Calculated properties

[HSEsol] ZrO2 (zirconium dioxide) in P42/nmc, applied [001]–[110] shear of +1.5%: theoretical smallest direct gap = 5.755 eV [experimental value: ZrO2 (tetragonal, P42/nmc): smallest direct gap = 5.87 eV (film, nanostructure, 5 nm layers in Al2O3 nanolaminate, Al2O3 absorption subtracted, optical transmission and reflection)]
[B3LYP] Ga3PAsSb in P3m1, in the Al3PAsSb lattice (remark: doubtful: the run may have ended in a false, metastable or unconverged electronic or spin state): theoretical smallest direct gap = 0.329 eV
[HSE06] Cu2CdSnS4 in Pmm2: theoretical smallest direct gap = 0.490 eV [experimental value: Cu2CdSnS4 (tetragonal, I-42m): band gap = 1.4 eV]
[LDA] B6As (boron subarsenide) in R-3m, applied [0001]–[11-20] shear of +1.5%: theoretical smallest direct gap = 2.582 eV [experimental value: B6As (R-3m): smallest direct gap = 3.46 eV (film, room-temperature spectroscopic ellipsometry)]
[GLLB-SC] SnZrO3 in Amm2, biaxially strained by -0.5% in the (010) plane: theoretical smallest direct gap = 4.077 eV
[LDA] Cs3Cl2Br in P-6m2, uniaxially strained by +1.6% along [0001], zero transverse strain: theoretical smallest direct gap = 4.336 eV
[HSE06] CeNF in R-3m, applied [1-100]–[0001] shear of +3.6%: theoretical smallest direct gap = 2.254 eV, energy relative to the unstrained cell = 4.242 meV/atom, shear stress = 2.655 GPa
[SCAN] InBPSb in P3m1: theoretical smallest direct gap = 0.636 eV
[HSE06] delafossite InAgO2 in R-3m, applied [1-100]–[11-20] shear of +3.38%: theoretical smallest direct gap = 2.507 eV, energy relative to the unstrained cell = 2.950 meV/atom, shear stress = 1.839 GPa [experimental value: unstrained InAgO2 (3-layer polytype, R-3m): smallest direct gap = 3.0 eV (powder, diffuse reflectance)]
[LDA] Pb2Hf2ZrO8 in C2/m, at 15 GPa: theoretical smallest direct gap = 3.075 eV
[HSE06] In2GeF6 in C2/m: theoretical smallest direct gap = 3.624 eV, median energy of the optical transitions = 6.090 eV
[HSEsol] Mg2LaZnSb3 in P63/mmc: theoretical smallest direct gap = 1.156 eV